beta-NaS (space group P63/mmc); PBEsol; volume: 21.7 Å³ per atom [measured: NaS (R-3m): volume 26.23 Å³/atom (diffraction)]
CsRbAg2F6 (space group P4/mmm), P4/mmm order with 67% unlike pairs; r²SCAN (remark: doubtful: the cells may differ in a second way, such as a distortion that only some of them made, so their differences needn't come from the stated change); volume: 16.8 Å³ per atom
CaZnO2 (space group P3m1); r²SCAN+rVV10; volume: 14.4 Å³ per atom
Pb2HgSn2Te5 (space group P4mm); PBEsol; volume: 30.3 Å³ per atom
RhTe (space group Fm-3m); PBEsol; volume: 19.6 Å³ per atom [measured: RhTe (P63/mmc): volume 19.51 Å³/atom (diffraction)]
4H-carborundum; PET-OMat-S (machine-learned potential); volume: 10.5 Å³ per atom [measured: SiC (R3m): volume 10.35 Å³/atom (diffraction)]
strontium hydride fluoride (space group F-43m), +1.5% (001) biaxial strain; PBE; volume: 17.2 Å³ per atom
Ge3BiGaTe6 (space group R3m); rev-vdW-DF2; volume: 28.8 Å³ per atom
InAu7O4 (space group C2/m), +1% (100) biaxial strain; TPSS; volume: 18.7 Å³ per atom
Sr2CaSn3O9 (space group P4/mmm), at 4.5 GPa; PBEsol; volume: 12.9 Å³ per atom
Hf2Ti2NbN5 (space group Cm), under uniaxial strain of +1% in the [001] direction; MACE-MPA-0 (machine-learned potential); volume: 10.8 Å³ per atom
cubic LaAlO3 (space group Pm-3m), +4.5% biaxial strain in the (111) plane; PBE; volume: 11.9 Å³ per atom [measured: unstrained LaAlO3 (Pm-3m): volume 11.08 Å³/atom (diffraction)]